First-principles data

1. Laves phase CsBi$_2$ (Fd$\bar{3}$m): RPBE longitudinal acoustic velocity (v$_L$) 2.18 km/s, shear sound velocity 1.11 km/s, Debye temperature θ$_D$ 107 K; vs observed: Debye temperature = 123 K (single crystal, calorimetric, low-temperature specific heat)
2. NbI$_5$ (P$\bar{1}$): HSEsol ΔE$_f$ -0.50 eV/atom; vs observed: NbI5 (phase not stated): formation enthalpy = -268.6 kJ/mol (298 K)
3. L12 ScPt$_3$ (Pm$\bar{3}$m): r2SCAN lattice parameter a 3.978 Å; vs observed: a = 3.958 Å (ordered Cu3Au type)
4. Cs$_2$MgSn$_3$Se$_8$ (P2$_1$2$_1$2$_1$): revPBE+D3 atomic volume 32.5 Å³ per atom; vs observed: volume = 33.29 Å³/atom (293 K, diffraction)
5. Bi$_{12}$SiO$_{20}$ (I23): vdW-DF2 ΔE$_f$ -1.54 eV/atom
6. Be3Al2Si6O18 (P6/mcc): HSEsol atomic volume 11.5 Å³ per atom; vs observed: volume = 11.63 Å³/atom (diffraction)
7. MgAgAs-type ErPdSb: vdW-DF-cx ΔE$_f$ -1.12 eV/atom
8. BaAg$_2$SnS$_4$ (I222): vdW-DF-cx ΔE$_f$ -0.81 eV/atom
9. Yb$_2$Ni$_{12}$P$_7$ (P$\bar{6}$): HSE06 atomic volume 12.1 Å³ per atom; vs observed: volume = 12.36 Å³/atom (diffraction)
10. Mn5Si3-type Zr$_5$Si$_3$: r2SCAN-L lattice parameter a 7.986 Å, c-axis lattice parameter 5.572 Å; vs observed: a = 7.87, c = 5.54 Å (Mn5Si3 type)
11. SnF4 (I4/mmm): HSE06+D3 atomic volume 13.2 Å³ per atom; vs observed: volume = 13.01 Å³/atom (diffraction)
12. bismuthinite (Bi$_2$S$_3$), structure from r2SCAN with the rVV10 vdW correction: DD-r2SCANH with spin-orbit coupling calculated energy gap 1.48 eV; vs observed: band gap = 1.3 eV (orthorhombic)
13. NaSmP2S6 (P21/c), on the r2SCAN structure: r2SCAN0 (remark: 4f levels left out) calculated energy gap 4.72 eV
14. rock salt RbCl (Fm$\bar{3}$m): PBEsol longitudinal acoustic velocity (v$_L$) 3.11 km/s, shear sound velocity 1.71 km/s, Debye temperature θ$_D$ 167 K; vs observed: longitudinal speed of sound = 3.07 km/s (rock salt, 300 K, Hill average of single-crystal elastic constants, ultrasonic pulse), transverse speed of sound = 1.658 km/s (isotropic speed), Debye temperature = 165 K (calorimetric, low-temperature limit)
15. cubic TiBr$_4$: PET-MAD (a learned potential that was trained on r2SCAN), at its own relaxed structure and not DFT's atomic volume 37.5 Å³ per atom; vs observed: volume = 35.67 Å³/atom (diffraction)
16. LaVO$_4$ (P2$_1$/c): r2SCAN (remark: the highest of several in any direction) LO phonon frequency at Γ 943 cm-1
17. L21 Co$_2$FeGa: AM05 ΔE$_f$ -0.23 eV/atom; vs observed: formation enthalpy = -103.2 kJ/mol (powder, 298 K, high-temperature direct synthesis calorimetry)
18. Ni$_4$B$_3$ (Pnma): r2SCAN+rVV10 atomic volume 8.2 Å³ per atom; vs observed: volume = 8.36 Å³/atom (diffraction)
19. LiYF$_4$ (I4$_1$/a): PBEsol, harmonic, on the crystal relaxed again in that (remark: without LO-TO splitting) highest-frequency Γ mode without LO–TO splitting 453 cm-1; vs observed: highest zone-centre phonon = 447 cm⁻¹ (Raman)
20. KIn(TeO$_3$)$_2$ (Pnma), at the r2SCAN geometry: PBE0 calculated energy gap 4.84 eV
21. C14 ScOs$_2$: vdW-DF3-opt2 magnetic moment per atom 0.00 Bohr magnetons per atom
22. orthorhombic MoO$_3$: r2SCAN+D3 (remark: D3 may have made this false) calculated lowest direct bandgap 3.23 eV; vs observed: MoO3 (orthorhombic alpha-MoO3, Pnma): smallest direct gap = 3.2 eV (nanostructure, diffuse reflectance spectroscopy)
23. Ba$_2$GaSe$_4$ (P2$_1$/c): vdW-DF2 ΔE$_f$ -1.50 eV/atom
24. FeI$_2$ (P$\bar{3}$m1): LDA magnetic moment per atom 0.00 Bohr magnetons per atom
25. La3Se4 (I-43d): RPBE atomic volume 27.7 Å³ per atom; vs observed: volume = 26.45 Å³/atom (diffraction)
26. sinoite (Si$_2$ON$_2$): revPBE+D3 bulk modulus B$_0$ 96 GPa
27. Ba$_2$YInTe$_5$ (Cmc2$_1$): PBE atomic volume 37.3 Å³ per atom; vs observed: volume = 35.49 Å³/atom (153 K, diffraction)
28. CsCl-type TiCo: r2SCAN+D3 bulk modulus B$_0$ 168 GPa; vs observed: bulk modulus = 154 GPa
29. FeB-type LaSi (Pnma): HSE06 atomic volume 25.6 Å³ per atom; vs observed: volume = 25.16 Å³/atom (diffraction)
30. CuFeSe2 (P-42m): PBE0 ΔE$_f$ -0.48 eV/atom
31. β-MnS (F$\bar{4}$3m): vdW-DF2 lattice parameter a 5.612 Å; vs observed: a = 5.611 Å (zincblende)
32. CsGdZnTe$_3$ (Cmcm): B3LYP atomic volume 40.4 Å³ per atom; vs observed: volume = 35.98 Å³/atom (153 K, diffraction)